Calculated properties

Formula & Space group & Case & Method & Result & expt. \\
\hline
rock-salt strontium monoxide & Fm$\bar{3}$m & - & DFT-PBEsol & volume per atom 17 Å³ per atom & volume = 17.18 Å³/atom (diffraction) \\
Na$_{2}$Li$_{2}$OSe & R3m & pressurized to 6 GPa & DFT-PBE & computed E$_{g}$^dir 1.988 eV & - \\